DFT results

1. sodium tetrasilicate (Na$_2$Si$_4$O$_9$) (P1, #1): DFT (r2SCAN) formation energy per atom -2.81 eV per atom
2. H|Si1Ge1|F at +0.27% strain with 19.35×10¹² holes per cm²: our DFT code (LDA, charged gate) ΔE$_g$ (Stark) -35 meV, capacitance equivalent thickness 1.75 nm
3. BeGa$_2$O$_4$ (P2$_1$/m, #11): DFT (r2SCAN) magnetic moment per atom 0.00 μ_B/atom
4. YRu3B2 (P6/mmm): DFT (r2SCAN) magnetic moment per atom 0.00 μ_B/atom
5. KCu$_4$S$_3$ (P4/mmm, #123): DFT-PBE ρ$_{calc}$ 4.53 g cm⁻³, energy relative to the most stable decomposition products 34 meV atom⁻¹, E$_{coh}$ per atom 3.43 eV per atom, density of states at the Fermi energy 0.46 per eV per atom [lab value: density = 4.565 g/cm³ (tetragonal, X-ray density)]
6. Pa2SbTe (Fm-3m), no spin: r²SCAN+rVV10 formation energy per atom -0.63 eV per atom
7. Ca$_3$IrO(100) (Pm-3m, #221): DFT (r2SCAN) surface energy σ 0.80 J m-2
8. lanthanum dialuminide (LaAl$_2$) (P6/mmm, #191): DFT (r2SCAN) magnetic moment per atom 0.00 μ_B/atom
9. AlN–GaN mixed crystal with 5% GaN and Mg impurities at a density of 10^15.6 cm⁻³ (growth conditions: 1100 °C, anion share 1): HSE (33% exact exchange) acceptor binding energy 0.886 eV
10. H2N–Si(NH)–Si–PH2 dimers at +2% strain: VASP (PBE, initial state) ΔBE(Si 2p, right atom) 0.08 eV
11. CuGaS$_2$–CuAlS$_2$ alloy (39% CuAlS$_2$) doped with Zn to 10^19 cm⁻³ and grown at 400 °C at anion share 1 and copper share 1: VASP (PBEsol) log₁₀ of the valence-band hole concentration in cm⁻³ 20.13, log₁₀(compensating charge density/cm⁻³) 16.36, dopant supersaturation -0.211 eV
12. GaP, doped with 10^17 cm⁻³ Zn, grown at 500 °C with anion share 0.5 and 10^−1 bar of hydrogen, annealed at 475 °C: our DFT code (r²SCAN) log₁₀ of the valence-band hole concentration in cm⁻³ 16.98, dopant supersaturation -0.694 eV
13. rock-salt CrN (Fm-3m): DFT (r2SCAN) ρ$_{calc}$ 6.17 g cm⁻³, energy relative to the most stable decomposition products -321 meV atom⁻¹, E$_{coh}$ per atom 5.00 eV per atom [lab value: density = 6.1 g/cm³ (NaCl type, X-ray density, X-ray powder diffraction), cohesive energy = 5.14 eV per atom (NaCl type)]
14. WSe2: monolayer WSe2 with 1 Au, 1 F and 2 W added, and 3 Se removed, structure 47b8dd: our DFT code (PBEsol) E$_{rel}$ (start = 0) -4.00 eV
15. cobalt diphosphide (CoP$_2$) (Pa-3, #205): DFT (r2SCAN) mean atomic volume 13.2 A^3/atom
16. Sr$_3$Sc$_2$O$_5$Cl$_2$ (I4/mmm, #139): r²SCAN+rVV10 formation energy per atom -3.44 eV per atom
17. slab of platinum on palladium on rhodium (111) subjected to −1.2 percent strain at 150 °C: RPBE adsorption energies and vibrations in a desorption rate by detailed balance desorption temp. 379 K
18. LiBaPt$_2$Al$_2$ (P-3m1, #164): r²SCAN+rVV10 mean atomic volume 20.5 A^3/atom
19. Y$_2$H$_3$S (P4/nmm, #129): r²SCAN+rVV10 largest site-resolved magnetic moment 0.03 Bohr magnetons, magnetization 0.03 T, magnitude of the spin polarization at the Fermi level 0.0 %, energy gain of the FM state over the most stable alternative spin configuration 4 meV per magnetic atom
20. WS$_2$ doped to 10^18.35 cm⁻³ with tantalum and grown at 700 °C with the anion chemical potential a fraction 0.1 of the way from the anion-poor to the anion-rich limit: HSE06 defect energies with mass action (remark: in holes, at the solubility limit) log10 doping limit (cm⁻³) 20.19
21. WSe$_2$–WS$_2$ mixed crystal with 30% WS$_2$ and Nb impurities at a density of 10^20.62 cm⁻³ (growth conditions: 820 °C, anion share 0.7): our DFT code (r²SCAN) (remark: an upper limit) log₁₀(compensating charge density/cm⁻³) 12
22. TlBiW$_2$O$_8$ (C2/c, #15): DFT (r2SCAN) ρ$_{calc}$ 9.02 g cm⁻³, energy relative to the most stable decomposition products -12 meV atom⁻¹, E$_{coh}$ per atom 5.59 eV per atom
23. H/OH-functionalized (111) diamond (H:OH = 2:1, ε = −0.7%): our DFT code (LDA) (remark: counted from the hydrogen-terminated face) surface stress change Δτ -0.208 N/m
24. VMn$_2$CoSb$_2$ (P-4m2, #115): DFT (r2SCAN) ρ$_{calc}$ 7.20 g cm⁻³, energy relative to the most stable decomposition products 68 meV atom⁻¹, E$_{coh}$ per atom 3.66 eV per atom, density of states at the Fermi energy 0.45 per eV per atom
25. KCuO (I4/mmm, #139): r²SCAN+rVV10 mean atomic volume 19.1 A^3/atom [lab value: volume = 19.82 Å³/atom (diffraction)]
26. Sr$_2$CaH$_6$ (P-62m, #189): DFT (r2SCAN) mean atomic volume 13.6 A^3/atom
27. cubic cobaltous oxide (Fm-3m, #225): r²SCAN+U mean atomic volume 9.7 A^3/atom [lab value: volume = 9.71 Å³/atom (diffraction)]
28. caustic soda (NaOH) (Cmc2$_1$, #36): DFT (r2SCAN) r2SCAN electronic dielectric constant 2.31
29. RuOsIr$_2$ (R3m, #160): DFT (r2SCAN) ρ$_{calc}$ 20.04 g cm⁻³, energy relative to the most stable decomposition products 14 meV atom⁻¹, E$_{coh}$ per atom 7.19 eV per atom, density of states at the Fermi energy 0.76 per eV per atom
30. LaPdBi (P6$_3$mc, #186): r²SCAN+rVV10 formation energy per atom -1.05 eV per atom
31. CaCd$_2$Sb$_2$ (P-3m1, #164): r²SCAN+rVV10 calculated min. direct gap 0.63 eV
32. Pb$_2$(BO$_3$)I(0001) (P321, #150): HSE06, with the vacuum from r²SCAN+rVV10 HSE06-calculated ionization energy (IE) 6.86 eV, depth of the HSE06 conduction band edge below the vacuum level at the most stable surface 2.99 eV